First-principles data

rhombohedral InO₃Sc (space group R32), on the lattice of ScGaO3 by LAK => theoretical lowest direct band-gap energy E_dir 4.864 eV
rhombohedral CuO₂Sc by optB88-vdW => theoretical lowest direct band-gap energy E_dir 2.120 eV; vs lab value: optical gap = 3.88 eV (3-layer polytype, powder, UV-vis absorption spectra)
orthorhombic Cl₂LiNaO₈ (space group Amm2), -2.4% biaxial strain in the (100) plane by HSE03 => theoretical lowest direct band-gap energy E_dir 7.537 eV
tetragonal As₂OSr₄ (space group I4/mmm) by HSE06@PBE => theoretical lowest direct band-gap energy E_dir 2.034 eV